Formula, Symmetry, System, measured, Theory, Remark, Magnetic moment [Bohr magnetons per atom]
TiFeCoSi, F-43m, "+1.5% biaxial strain in the (001) plane, other dimensions held", unstrained TiFeCoSi (F-43m): saturation moment per atom = 0.3108 μB (magnetometry), MS-B86bl, -, 0.25
Mn3Pb, P63/mmc, -, -, hybrid DFT (HSE06), -, 3.23
monoclinic CaFe₂I₆, C2/m, -, -, BEEF-vdW, -, 0.89
VPtTe4, P-3m1, -, -, BEEF-vdW, -, 0.26
tetragonal CuMn₂InTe₄, I4̄2m, -, -, B3LYP, -, 0.00
cubic ScMn₅, F4̄3m, -, -, DFT (r2SCAN), not the ground state; doubtful, 1.65
trigonal FeCo₄Mn, P3m1, -, -, LAK, -, 2.28
orthorhombic MnPtNi₄, Cmmm, -, -, DFT (PBEsol), -, 1.00
tetragonal SmCu₂Ge₂, I4/mmm, -, -, rMS-RPBEl, not the ground state, 1.13
rhombohedral NaRhF₆, R3̄, biaxially strained by -0.8% in the (0001) plane, -, AM05, -, 0.25
Sr2CuSi, R3m, on the lattice of Sr2CuGa, -, DFT (r2SCAN), doubtful: two programs disagree under PBEsol, 0.11
Cr2MoCo, Fm-3m, -, -, AM05, doubtful, 0.74